Calculated properties

The (20-21) surface of Li2BaPb3 (space group P6/mmm) was studied in PBEsol, where its surface energy equals 0.6 J/m2.
Within r2SCAN, Au2Cd3 (space group No. 164) is found to have a net moment of 0.0 μB/atom.
Within strained cells' stresses (r2SCAN+rVV10), CdAlAsSe (space group No. 160) (temperature: 300, bands: hse06, carriers: electrons, doping: 19) is found to have a longitudinal modulus, as AMSET was given it of 102 GPa.
double perovskite La2MnTiO6 (temperature: 300, grain: 20, mass of: La, mass: 40.0) was studied in Boltzmann equation in r2SCAN+U, with La's mass set to 40 (remark: without scattering by spins), where its mean lattice thermal conductivity at 300 K by the Boltzmann equation in r2SCAN+U, with one element's mass changed equals 4.61 W/(m K), its lattice thermal conductivity in its best direction at 300 K by the Boltzmann equation in r2SCAN+U, with one element's mass changed equals 5.25 W/(m K), its lattice thermal conductivity in its worst direction at 300 K by the Boltzmann equation in r2SCAN+U, with one element's mass changed equals 3.79 W/(m K), its ratio of the best direction's lattice thermal conductivity to the worst's at 300 K by the Boltzmann equation in r2SCAN+U, with one element's mass changed equals 1.39, its mean lattice thermal conductivity with one isotope of each element at 300 K by the Boltzmann equation in r2SCAN+U, with one element's mass changed equals 4.61 W/(m K) and its lattice thermal conductivity along a at 300 K by the Boltzmann equation in r2SCAN+U, with one element's mass changed equals 4.86 W/(m K).
Ba(BF4)F (space group P21/m) was studied in r2SCAN, where its highest vibration at Γ, without the longitudinal shift equals 1167 cm⁻¹, its strongest Raman line between 120 and 400 cm⁻¹ equals 196 cm⁻¹, its scattering efficiency of the strongest Raman line between 120 and 400 cm⁻¹ equals 7.2 10⁻⁹ per cm and steradian, its share of the strongest Raman line between 120 and 400 cm⁻¹ in the spectrum's area equals 14 % and its scattering efficiency of all the Raman lines between 120 and 400 cm⁻¹, longitudinal ones aside equals 26.2 10⁻⁹ per cm and steradian.
eta-Hf3N2 (space group R-3m) was studied in r2SCAN, where its phonon-limited resistivity at 300 K equals 29 μΩ cm.
Within r2SCAN+U, Cr2GeSeO8 (space group No. 65) is found to have a shear modulus of 128 GPa and a Young's modulus of 325 GPa.
ordered Mg0.25Cd0.25Zn0.5S (space group No. 82) (carriers: electrons) was studied in full matrix elements in PBEsol, on HSE06's bands, where its electron mobility from full matrix elements equals 340 cm²/(V s).
Within HSE06, HfGeO4 (space group I41/a) is found to have a calculated band gap of 6.2 eV.
chalcopyrite-type ZnGeP2 was studied in HSE06, where its least vertical distance from the electrons' band to the next, near its edge, in HSE06, up to 5 eV equals 0.00 eV.
Within r2SCAN+rVV10, Hf3Ir (space group I-42m) (remark: the magnetic order is undecided) is found to have a net moment of 0.0 μB/atom.
Bi3GaS6 (space group No. 36) was studied in phonons at Γ and the response to a field (r2SCAN), where its static permittivity, as AMSET was given it equals 76.3 and its polar phonon's effective energy equals 23 meV.
Ba2Sc2O5 (space group No. 55) was studied in r2SCAN, where its density equals 5.24 g/cm³, its energy above competing phases equals 18 meV/atom and its cohesive energy equals 6.35 eV/atom.
Within PBEsol, Nb3Pd (space group Cmmm) is found to have a density of 9.59 g/cm³, an energy above competing phases of 16 meV/atom and a states at Fermi level of 0.81 per eV per atom.
Ag2MgGeSe4 (space group No. 82) (temperature: 300) was studied in Boltzmann equation in PBEsol, where its mean lattice thermal conductivity at 300 K by the Boltzmann equation in PBEsol equals 0.58 W/(m K), its lattice thermal conductivity in its worst direction at 300 K by the Boltzmann equation in PBEsol equals 0.52 W/(m K), its ratio of the best direction's lattice thermal conductivity to the worst's at 300 K by the Boltzmann equation in PBEsol equals 1.18, its mean width of the phonons, as a share of their frequency, at 300 K by the Boltzmann equation in PBEsol equals 6.05 % and its share of the lattice thermal conductivity that is tunnelling between modes at 300 K by the Boltzmann equation in PBEsol equals 21.16 %.
Within r2SCAN, LaRuSi3 (space group No. 107) is found to have an energy of formation of -0.7 eV/atom.
ordered CuAlTe1.5Se0.5 (space group No. 5) was studied in phonons at Γ and the response to a field (r2SCAN+rVV10), where its static permittivity, as AMSET was given it equals 9.9 and its polar phonon's effective energy equals 37 meV.
Nb2Cr2C3 (space group No. 12) was studied in PBEsol, where its bulk modulus equals 256 GPa.
Within perturbation theory (r2SCAN), SrSnBr4 (space group No. 12) is found to have an electronic permittivity, as AMSET was given it of 3.8.
V4AlC3 MAX phase was studied in r2SCAN, where its net moment equals 0.0 μB/atom.
GaSiP (space group No. 44) was studied in r2SCAN+rVV10, where its lattice thermal conductivity in its best direction at 300 K by the Boltzmann equation in r2SCAN equals 54.12 W/(m K).
Within G0W0 with spin-orbit coupling, zinc-blende BAs is found to have a calculated band gap of 2.0 eV. In experiments on BAs (F-43m), the band gap is 1.82 eV (zincblende).
Within r2SCAN+rVV10, ZrPd2 (space group No. 139) is found to have a ratio of the second-greatest to the greatest of the three principal plasma energies of 1, a share of sunlight that a flat surface absorbs of 51 %, a transmittance of daylight through a film 10 nm thick of 36 %, a plasmonic quality −ε1/ε2 at 633 nm of 0.00, a reflectance at 633 nm of 38 % and a contrast of the reflectance between polarisations at 633 nm of 2 points.
Within r2SCAN, RhSn (space group No. 198) is found to have a volume of 17 Å³/atom. In experiments on RhSn (P213), the volume is 16.92 Å³/atom (diffraction).